LDA run on ZrVN2 [P4/mmm, no. 123] finished: density of states N(E) averaged over approximately E_F ± 0.2 eV = 0.745 states/eV per atom, mean carrier speed at the Fermi energy = 4.282 10⁵ m/s, spin polarization around the Fermi energy = 29.31 %, largest on-site spin moment = 0.576 μ_B
PBE run on Co4MgGe [P-6m2], at 15 GPa (remark: doubtful) finished: net magnetic moment μ = 0.5 μB per atom
PBEsol run on LaMnSi2 [P4/mmm] finished: density ρ = 6.541 g/cm³, average nearest-neighbor distance ⟨d_NN⟩ = 2.599 Å, length of lattice vector a = 3.010 Å, lattice parameter c = 7.006 Å, mean distance d_avg of the 5 nearest atoms from the Si site = 2.465 Å
r2SCAN run on TiSSe [P3m1] finished: density of states N(E) averaged over approximately E_F ± 0.2 eV = 0.180 states/eV per atom, mean carrier speed at the Fermi energy = 3.548 10⁵ m/s
MEAM (force field) run on MnFeCoNi [P2/m, no. 10], ε_biax = -1.5% in the (001) plane finished: total energy per atom referenced to zero strain = 5.678 meV per atom, average of the two in-plane principal stresses (tension taken as positive) = -5.483 GPa
revTPSS run on InSb3Se3Te3 [Cm, no. 8], lattice fixed to that of BiSb3Se3Te3 finished: computed minimum direct band gap = 0.670 eV
PBE0@PBE run on Sn2PtSSe5, two-dimensional structure, +3% in-plane biaxial strain (remark: doubtful) finished: conduction band minimum below the vacuum level = 4.4 eV
PBEsol run on TiSi [Cmmm, no. 65] (remark: without LO-TO splitting) finished: top zone-centre optical mode = 364 1/cm
PBE+D3(BJ) run on ordered GaSe0.75S0.25 [P3m1, no. 156] finished: C33 = 36.36 GPa, C44 = 10.51 GPa, Poisson's ratio (Hill) = 0.241
PBEsol run on ordered Zr0.75Hf0.25O2 [Amm2, no. 38] finished: longest center-to-vertex distance in the O coordination polyhedron = 2.078 Å
LDA run on ordered Zr0.5Ti0.5O2 [Pmn21, no. 31] finished: electron band mass = 0.92 m₀
PET-MAD-S 1.6 (machine-learned potential) run on Bi2O2S [I4/mmm, no. 139] finished: lowest zone-centre optic mode frequency (negative when imaginary) = 26.04 1/cm
LDA run on cubic LaAlO3, ε_biax = -0.8% in the (001) plane (remark: doubtful) finished: orientationally averaged effective hole mass (harmonic average) = 0.885 m₀
PET-OMat-S (machine-learned potential) run on alpha-quartz SiO2 [P3121], +2% biaxial strain in the (11-20) plane finished: volume = 14 Å³ per atom; vs expt.: unstrained SiO2 (P3221): volume = 12.57 Å³/atom (diffraction)
r2SCAN run on SrTiO3 [P63/mmc, no. 194], uniaxial strain ∥ [1-100]: +2%, transverse dimensions constant finished: electron band mass = 0.72 m₀; vs expt.: SrTiO3 (Pm-3m): electron mass = 1.5 mₑ (a cyclotron mass, at a low temperature, by quantum oscillations, on electron-doped single crystals)
PBEsol run on Ni2InSb [Fm-3m, no. 225], under 6 GPa pressure finished: density of states N(E) averaged over approximately E_F ± 0.2 eV = 0.485 states/eV per atom, mean carrier speed at the Fermi energy = 4.723 10⁵ m/s
PBEsol run on AlB2-type YB2 [P6/mmm, no. 191] finished: volume = 12 Å³ per atom; vs expt.: volume = 11.98 Å³/atom (diffraction)
PBE0@PBE run on AuAlSe2, two-dimensional structure, +3% in-plane biaxial strain finished: computed E_g = 2.1 eV
PBEsol run on Mo3SiC4 [P-43m] finished: density of states N(E) averaged over approximately E_F ± 0.2 eV = 0.663 states/eV per atom
HSE06 run on HgCd3S2Se2 [P3m1, no. 156], ε_biax = +2% in the (0001) plane finished: computed E_g = 0.9 eV
SevenNet-l3i5 (machine-learned potential) run on NaPt2 [Fd-3m, no. 227], lattice fixed to that of NaAg2 (remark: without LO-TO splitting) finished: top zone-centre optical mode = 125 1/cm
LDA run on hexagonal GaP finished: bulk elastic modulus = 92 GPa; vs expt.: GaP (zinc blende, F-43m): bulk modulus = 87.5 GPa (single crystal, single-crystal XRD in diamond anvil cell)
PBE+D3(BJ) run on ordered W0.75Mo0.25Se2 [Pmm2, no. 25], ε_biax = -0.75% in the (010) plane finished: computed E_g = 0.8 eV
PBEsol run on cassiterite (SnO2), ε_biax = +1.2% in the (110) plane finished: ε_⊥ (normal to the (110) plane) = -0.449 %
r2SCAN run on K2SnBrClI4 [I4mm] finished: density ρ = 3.859 g/cm³, average nearest-neighbor distance ⟨d_NN⟩ = 2.977 Å, length of lattice vector a = 8.247 Å, lattice parameter c = 10.37 Å, mean distance d_avg of the 12 nearest atoms from the K site = 3.977 Å
r2SCAN+rVV10 run on ordered Hf0.75Zr0.25O2 [Pmm2, no. 25] (remark: doubtful) finished: orientationally averaged effective hole mass (harmonic average) = 1.256 m₀
PBE run on SnHgTeSe, sheet, +0.75% uniaxial strain in its plane, at right angles to a shortest lattice vector (remark: doubtful) finished: WF = 4.6 eV
rigid-ion Morse (force field) run on Zn2SnGeO6 [R3], -1.5% biaxial strain in the (0001) plane finished: volume = 10 Å³ per atom
PBEsol run on zinc-blende BP finished: bulk elastic modulus = 169 GPa; vs expt.: bulk modulus = 173 GPa (zinc blende, elastic measurements)
r2SCAN+D3(BJ) run on Na2S [P42/mnm, no. 136] finished: electron band mass = 0.33 m₀
TPSS run on PtNiSi2 [P21], +3% biaxial strain in the (001) plane finished: density of states N(E) averaged over approximately E_F ± 0.4 eV = 0.312 states/eV per atom, average of the two in-plane principal stresses (tension taken as positive) = 4.246 GPa
PBE run on HfTa3C4 [Pm-3m, no. 221], lattice fixed to that of Ta3NbC4 finished: density of states N(E) averaged over approximately E_F ± 0.2 eV = 0.272 states/eV per atom